First-principles data

With HSE06+D3(BJ)-ATM, we obtain for ordered ZnS0.5Se0.5 in P3m1 a computed direct gap Eg,dir of 2.456 eV.
With r2SCAN, we obtain for the (001) surface of scheelite-type YAsO4 in I41/a (11.1 Å film) an E_surf of 0.92 J/m2.
With LDA, we obtain for the (010) surface plane of ordered PtGe0.5Si0.5 in P21/m (d_slab = 5.5 Å) a WF of 4.90 eV.
Calculations on Al3BN4 in P-6m2 with rVV10 (remark: doubtful: the cell and its end members may not have kept one structure) yield a mixing enthalpy with respect to P-6m2 BN and P-6m2 AlN of 433.3 meV per atom.
Calculations on Na3CoF6 in Fm-3m with PBE+U yield a maximum spin magnetic moment on a single atom of 3.232 Bohr magnetons.
With PBE, we obtain for S substituting for O (site 2 of 6) in MgZn5O6 in P3m1 (1 in 18) a lattice parameter a of 3.316 Å, a cell parameter along the c axis of 15.95 Å, an average distance from the impurity site to the 4 nearest atoms of 2.272 Å and a relative change in mean atomic volume of 2.887 %.
With PBE+D4, we obtain for the (100) surface plane of BaAl2Te4 (barium aluminum telluride) in I422 (d_slab = 8.5 Å) a computed electronic band gap of 2.07 eV.
With HSE06@PBE, we obtain for a (110)-oriented slab of GaN (gallium nitride) (~10 Å thick) an electron affinity of 3.85 eV.
With PBEsol, we obtain for a (110)-oriented slab of NiAg intermetallic (~8 Å thick) a WF of 4.79 eV.
With PW91, we obtain for TiW4 in C2/m a mean density of states in a window of roughly ±0.2 eV centred on EF of 0.645 states/eV per atom.
Calculations on a neutral vacancy on the copper sublattice in IrCuAl2 intermetallic in Cmme (32-atom supercell) with r2SCAN yield a mean radial shift ⟨Δr⟩ of the defect's first neighbours (negative if inward) of -0.038 Å and a largest displacement of a host atom of 0.085 Å.
With HSE06@PBE, we obtain for the (101) surface plane of CdIn2Se4 (cadmium indium selenide) in I-42m (d_slab = 10.6 Å) a computed direct gap Eg,dir of 1.782 eV. Experimentally, bulk CdIn2Se4 (α, P-42m) has a smallest direct gap of 1.65 eV (thermoreflectance).
Calculations on the (11-20) surface plane of PtCoO2 delafossite (d_slab = 4.2 Å) with PBE yield a computed electronic band gap of 0.00 eV. In experiments on bulk PtCoO2 (delafossite 3R, R-3m), the band gap is 0 eV (metallic, no gap).
With PBE, we obtain for a neutral vacancy on the cadmium sublattice in ordered Cd0.5Hg0.5Te in R3m (28-atom supercell) a total spin moment ms of the cell of 0.047 Bohr magnetons and a maximum spin magnetic moment on a single atom of 0.004 Bohr magnetons.
With TPSS, we obtain for ordered Li2VMo0.5W0.5O4 in P-1 (remark: doubtful: it includes the strain energy of another functional's geometry) a formation energy from the elements of -2.04 eV/atom.
With PBE, we obtain for the (110) surface plane of TiCrN2 (titanium chromium nitride) in P4/mmm (d_slab = 4.2 Å) (remark: doubtful: it includes the strain energy of another functional's geometry) an E_surf of 1.17 J/m2.